Calculated properties

Compound  Space group  Case  measured  Functional  Remark  Result
PdSe2  #58  -  PdSe2 (layered pentagonal, Pbca): band gap 0.49 eV (300 K, photoconductor spectral response)  hybrid DFT (HSE06)  -  calculated bandgap 0.00 eV
PdCoAu6  I4/mmm  -  -  PET-OMat-S (machine-learned potential)  -  softest optical mode frequency at q = 0 (negative if unstable) 56.83 cm^-1
Ca2Au4GaGe3  P-4m2  +0.5% uniaxial strain along [001]  -  DFT-PBEsol  -  mean density of states in a window of roughly ±0.2 eV centred on EF 0.401 states/eV per atom; E(ε) − E(0) 0.129 meV/atom; σ_uniaxial (tensile > 0) 0.433 GPa
Fe7Al2  P-3m1  -  -  PET-OMat-S (machine-learned potential)  without LO-TO splitting  highest-frequency Γ mode without LO–TO splitting 354 cm^-1
AgAuY4Zn2  #25  -  -  BLYP  doubtful: it includes the strain energy of another functional's geometry  formation enthalpy -0.54 eV atom⁻¹
GeS2  #152  -  GeS2 (amorphous): shear modulus 6.06 GPa (glass, listed for glass transition range), Young's modulus 20 GPa  DFT (r2SCAN)  -  mh* (harmonic average over directions) 1.206 m_e; VRH shear modulus G 16.45 GPa; E_Hill 42.12 GPa; c11 46.95 GPa; c12 24.34 GPa
Ru3Ni  P4/mmm  -  -  DFT (LDA)  without LO-TO splitting  highest-frequency Γ mode without LO–TO splitting 253 cm^-1
marcasite-type CoN2  -  -  -  DFT-PBEsol  -  mean density of states in a window of roughly ±0.4 eV centred on EF 0.416 states/eV per atom; spin polarisation in the vicinity of the Fermi level -11.71 %; maximum local spin moment 0.461 Bohr magnetons
orthorhombic BeN2Si  #33  -0.8% uniaxial strain along [010]  -  DFT-PBEsol  -  total (electronic + ionic) dielectric constant 8.7
GaGe3Ir4La2  #115  -  -  SevenNet-0 (machine-learned potential)  -  c44 21.32 GPa; isotropic Poisson ratio (VRH) 0.424; polycrystalline longitudinal sound velocity 3.702 km/s; vt (polycrystal) 1.345 km/s; Debye temperature ΘD from the average sound velocity 170.1 K
Co2NiSi5Ti  #156  -  -  MS2  -  mean density of states in a window of roughly ±0.2 eV centred on EF 0.389 states/eV per atom
La2SbSe  Fd-3m  -  -  mTASK  -  mean density of states in a window of roughly ±0.4 eV centred on EF 0.351 states/eV per atom
Br3RbTi  #194  -  -  DFT (LDA)  -  mean density of states in a window of roughly ±0.2 eV centred on EF 0.559 states/eV per atom; spin polarisation in the vicinity of the Fermi level 74.48 %; maximum local spin moment 1.087 Bohr magnetons
Pu  #70  +2.4% biaxial strain in the (010) plane  -  DFT (r2SCAN)  doubtful  unit-cell edge length a 3.701 angstrom; c lattice constant 7.027 angstrom
AuBi2Zr6  #189  -  -  r2SCAN-L  -  mean density of states in a window of roughly ±0.2 eV centred on EF 0.673 states/eV per atom
Al3Cu3Ru  #160  +2% uniaxial strain along [11-20]  -  AM05  -  calculated bandgap 0.00 eV
Cd4SSe3  Pmm2  on the lattice of Hg4SSe3  -  r2SCAN+rVV10  -  calculated direct band gap 1.041 eV
AuSnZr  #194  -  -  DFT (r2SCAN)  -  atomic volume 20.5 Å³/atom
Co3Sn4  #166  -  -  SevenNet-l3i5 (machine-learned potential)  -  c44 19.37 GPa; isotropic Poisson ratio (VRH) 0.406; polycrystalline longitudinal sound velocity 3.786 km/s; vt (polycrystal) 1.506 km/s; Debye temperature ΘD from the average sound velocity 195.1 K
FeSi2Ta2  #127  at 4 GPa  -  DFT (r2SCAN)  -  ΔV/V -1.665 %
AgPdPt4Si2  #8  -  -  DFT-PBEsol  -  atomic volume 14.8 Å³/atom
2H-SZn  -  +2.4% shear strain between [1-100] and [11-20]  unstrained SZn (P63mc): electron mass 0.28 m_e (experimental value quoted from Madelung's 1992 compilation)  r2SCAN+D3(BJ)  -  electron effective mass m* 0.20 m_e
C17H15NO4  #1  -  -  r2SCAN+D3(BJ)  doubtful  mh* (harmonic average over directions) 5.607 m_e
Ruddlesden–Popper O7Ru2Sr3  #139  +2% biaxial strain in the (110) plane  -  hybrid DFT (HSE06)  -  total magnetic moment per atom 0.33 μ_B/atom